Task: estimate the CAM-B3LYP result for SnO2 (tin dioxide) (Pbca) (under biaxial strain of +1% in the (001) plane).
Answer: average volume per atom 11 A^3/atom
In experiments on unstrained SnO2 (P42/mnm), the volume is 11.97 Å³/atom (diffraction).

Q: What does LDA give for rock-salt indium monoselenide (Fm-3m) (uniaxial strain ε = +3% along [001])?
A: The average volume per atom is 24 A^3/atom.

Task: estimate the r²SCAN+rVV10 result for Ru2Ni (P-62m).
Answer: average volume per atom 12 A^3/atom

Q: What does r²SCAN give for RuZnGa2 (P4/mmm) (remark: doubtful: it relaxed to a cell whose proportions differ from the given one's by over 8%)?
A: The average volume per atom is 14 A^3/atom.

Task: estimate the SevenNet-0 (machine-learned potential) result for La2CuSi (Amm2).
Answer: average volume per atom 26 A^3/atom

Q: What does r²SCAN give for Pd2AuZn3 (P4/mmm) (under biaxial strain of +1.5% in the (001) plane)?
A: The average volume per atom is 15 A^3/atom.

Q: What does SCAN+rVV10 give for MgCd2S3 (Immm)?
A: The average volume per atom is 19 A^3/atom.

Q: What does r²SCAN+SOC give for BaPdZn2 (R-3m) (under biaxial strain of +2.4% in the (0001) plane)?
A: The average volume per atom is 25 A^3/atom.

Q: What does PBEsol give for TiNi2 (Fd-3m) (-1.6% uniaxial strain along [001])?
A: The average volume per atom is 12 A^3/atom.

Q: What does r²SCAN give for Cs4Sr4P2BiAs (I4mm)?
A: The average volume per atom is 43 A^3/atom.

Task: estimate the HSE06 result for Ge11C (P3m1).
Answer: average volume per atom 21 A^3/atom

Q: What does r²SCAN+SOC give for Au3Ag (Fmmm)?
A: The average volume per atom is 17 A^3/atom.

Q: What does PBEsol give for ordered Hg0.2Zn0.8Te (P3m1)?
A: The average volume per atom is 29 A^3/atom.

Q: What does PBEsol give for SrMnRuP2 (I-4m2) (remark: not the ground state)?
A: The average volume per atom is 17 A^3/atom.

Q: What does HISS give for CoAuSn4 (P4/mmm)?
A: The average volume per atom is 22 A^3/atom.

Task: estimate the r²SCAN+D4+SOC result for Fr2ZnF4 (I4/mmm).
Answer: average volume per atom 20 A^3/atom

Q: What does PBEsol give for BaSrLaTaO6 (Cm)?
A: The average volume per atom is 15 A^3/atom.

Q: What does LDA give for YBiO4 (P2/c) (remark: doubtful)?
A: The average volume per atom is 13 A^3/atom.

Task: estimate the PBEsol result for ordered MgSe0.5Te0.5 (R-3m) (uniaxial strain ε = +1% along [1-100]).
Answer: average volume per atom 23 A^3/atom

Q: What does LDA give for SiO2 (silica) (C2221)?
A: The average volume per atom is 15 A^3/atom.
In the lab, it shows a volume of 15.08 Å³/atom (diffraction).

Q: What does PET-OMAD-S (machine-learned potential) give for In2Ga3P5 (R3m)?
A: The average volume per atom is 22 A^3/atom.

Task: estimate the r²SCAN result for L12 Pt3In (Pm-3m) (+0.8% biaxial strain in the (111) plane).
Answer: average volume per atom 16 A^3/atom
Measurements on unstrained Pt3In (Pm-3m) find a volume of 15.86 Å³/atom (diffraction).

Q: What does HSE06 give for MgPtCuSn (F-43m)?
A: The average volume per atom is 16 A^3/atom.

Q: What does r²SCAN+rVV10 give for ZrCo2P2 (P-3m1) (pressure: 4.5 GPa)?
A: The average volume per atom is 14 A^3/atom.